{"compound": "BiSbSe₃", "system": "nanosheet, parallel-stacked bilayer, Se on top of Sb", "method": "HSE06 hybrid DFT", "calculated band gap [eV]": 0.91}
{"compound": "In₄N₂SbAs", "space_group": "Pmm2", "system": "superlattice, 2/2 stacking", "method": "GGA-PBEsol", "crystal density [g cm⁻³]": 6.353, "average nearest-neighbour interatomic distance [Å]": 2.346, "a-axis lattice constant [Å]": 3.876, "lattice parameter b [Å]": 15.87, "length of lattice vector c [Å]": 5.813, "average distance between Sb and its 4 nearest neighbours [Å]": 2.767}
{"compound": "NaAgCl₂", "space_group": "P4/nmm", "system": "superlattice, 2/2 stacking", "method": "GGA-PBEsol", "harmonic average of the effective mass of holes over crystal directions [m₀]": 0.723}
{"compound": "PtTe₂ (platinum ditelluride)", "system": "nanosheet, bilayer, 0° twist, Te over deeper-lying Te", "method": "PBE+D3(BJ)", "a-axis lattice constant [Å]": 4.005, "average nearest-neighbour interatomic distance [Å]": 2.691, "thickness t measured between outermost atomic centres [Å]": 7.977, "spacing d between monolayer centers in the bilayer [Å]": 5.187}
{"compound": "Li2Ag3Au3", "space_group": "P-6m2", "system": "1 + 1 superlattice", "method": "GGA-PBEsol", "calculated band gap [eV]": 0.00}
{"compound": "BaSrCuO₂Te", "space_group": "P4mm", "system": "superlattice, 1/1 stacking", "method": "GGA-PBE", "formation energy from the elements [eV atom⁻¹]": -1.71}
{"compound": "Ga3AlP2SbAs", "space_group": "Cm", "system": "3 + 3 superlattice", "method": "r2SCAN meta-GGA", "formation energy from the elements [eV atom⁻¹]": -0.41}
{"compound": "PtSe₂ (platinum diselenide)", "system": "nanosheet, 2L, parallel orientation, Se eclipsing Se", "method": "HSE06@PBE", "calculated smallest direct gap [eV]": 1.534}
{"compound": "Ni₂SeTe", "space_group": "P6̄m2", "method": "RPBE", "remark": "doubtful: it includes the strain energy of another functional's geometry", "formation energy from the elements [eV atom⁻¹]": -0.13}
{"compound": "Fe2TeSeS2", "space_group": "Pm", "system": "1 + 1 superlattice", "method": "mBJ", "remark": "doubtful", "conduction-band effective mass [m₀]": 1.48}
{"compound": "YNbO₄ (yttrium niobate)", "space_group": "P2₁", "method": "GGA-PBE", "average distance between Nb and its 7 nearest neighbours [Å]": 2.085}
{"compound": "Pb₂Sn₂SeSTe₂", "space_group": "P4/mmm", "system": "superlattice, 1/1 stacking", "method": "DFT-LDA", "mean atomic volume [Å3/atom]": 28.8}
{"compound": "In₂MnNi", "space_group": "P4/mmm", "method": "PET-OMat-S (machine-learned potential)", "Hill-averaged shear modulus G_H [GPa]": 34.28, "aggregate Young's modulus Y (VRH) [GPa]": 89.31, "elastic modulus C11 [GPa]": 102.9, "elastic modulus C12 [GPa]": 52.30, "elastic modulus C13 [GPa]": 67.10, "elastic modulus C33 [GPa]": 101.7}
{"compound": "AgAu", "space_group": "P4/mmm", "system": "superlattice, 1/1 stacking", "method": "PW91", "mean atomic volume [Å3/atom]": 18.0}
{"compound": "C", "system": "sheet, two layers, parallel, C over a hollow", "method": "rVV10", "a-axis lattice constant [Å]": 2.471, "average nearest-neighbour interatomic distance [Å]": 1.427, "thickness t measured between outermost atomic centres [Å]": 3.414, "spacing d between monolayer centers in the bilayer [Å]": 3.414}
{"compound": "MoSeTe", "system": "nanosheet, parallel-stacked bilayer, Se on top of Te", "method": "GGA-PBEsol", "remark": "doubtful", "ionization potential [eV]": 4.31}
{"compound": "InTe (indium monotelluride)", "system": "nanosheet, two stacked monolayers, same orientation, tellurium over hollow sites", "method": "PBE+D3(BJ)", "interlayer binding energy of the bilayer [J/m²]": 0.301}
{"compound": "Zr2Br3Cl3", "space_group": "P-62m", "method": "rev-vdW-DF2", "calculated band gap [eV]": 0.00}
{"compound": "InAlAsBi", "space_group": "Pmm2", "method": "PET-OMAD-S (machine-learned potential)", "formation energy from the elements [eV atom⁻¹]": -0.06}
{"compound": "CuAu-ordered Ga2SbAs", "space_group": "P-4m2", "system": "1 + 1 superlattice", "method": "GGA-PBEsol", "mean atomic volume [Å3/atom]": 25.5}
{"compound": "AlAg", "space_group": "P4/mmm", "system": "superlattice, 3/3 stacking", "method": "EAM (force field)", "mean atomic volume [Å3/atom]": 16.8, "measured": "AlAg (R-3m): volume = 17.18 Å³/atom (diffraction)"}
{"compound": "MgZnSe₂", "space_group": "Pmc2₁", "system": "superlattice, 1/1 stacking", "method": "PET-OMat-S (machine-learned potential)", "Hill-averaged shear modulus G_H [GPa]": 20.12, "aggregate Young's modulus Y (VRH) [GPa]": 53.15, "Voigt-Reuss-Hill Poisson ratio ν_VRH": 0.321, "polycrystalline P-wave velocity [km s⁻¹]": 4.334, "polycrystalline shear wave velocity [km s⁻¹]": 2.225, "Debye temperature derived from elastic moduli [K]": 252.8}
{"compound": "TaSe₂ (tantalum diselenide)", "system": "nanosheet, bilayer, 180° twist, Se on top of Ta", "method": "MS2", "work function φ [eV]": 5.55}
{"compound": "InGaAsBi", "space_group": "Pmm2", "method": "GGA-PBEsol", "crystal density [g cm⁻³]": 6.533, "average nearest-neighbour interatomic distance [Å]": 2.614, "a-axis lattice constant [Å]": 4.339, "lattice parameter b [Å]": 4.391, "length of lattice vector c [Å]": 6.251, "average distance between Ga and its 4 nearest neighbours [Å]": 2.626}
{"compound": "Ta₂NbN₃", "space_group": "P6̄2m", "method": "GGA-PBE", "calculated band gap [eV]": 0.00}
{"compound": "TaInSe₂", "space_group": "P6̄m2", "method": "rSCAN", "density of states within about 0.4 eV of the Fermi energy [states/eV per atom]": 0.378}
{"compound": "In₂AlGaAs₂Bi₂", "space_group": "Pmm2", "system": "superlattice, 2/2 stacking", "method": "GGA-PBEsol", "mean atomic volume [Å3/atom]": 29.8}
{"compound": "LaGeSn", "space_group": "I4̄m2", "method": "r2SCAN meta-GGA", "density of states within about 0.4 eV of the Fermi energy [states/eV per atom]": 0.435}
{"compound": "cubic strontium titanate", "space_group": "Pm3̄m", "method": "GLLB-SC", "calculated band gap [eV]": 3.96, "measured": "band gap = 3.25 eV (cubic perovskite)"}
{"compound": "Na₂O (sodium oxide)", "space_group": "Pn3̄m", "method": "DFT-LDA", "formation energy from the elements [eV atom⁻¹]": -1.22, "measured": "Na2O (Fm-3m): formation enthalpy = -99.45 kcal/mol, or -1.438 eV/atom (291 K)"}
{"compound": "Zr₂MoWN₄", "space_group": "P6̄m2", "system": "superlattice, 1/1 stacking", "method": "GGA-PBEsol", "density of states within about 0.4 eV of the Fermi energy [states/eV per atom]": 0.421}
{"compound": "NbS2", "system": "sheet", "method": "vdW-DF-cx", "work function φ [eV]": 6.16}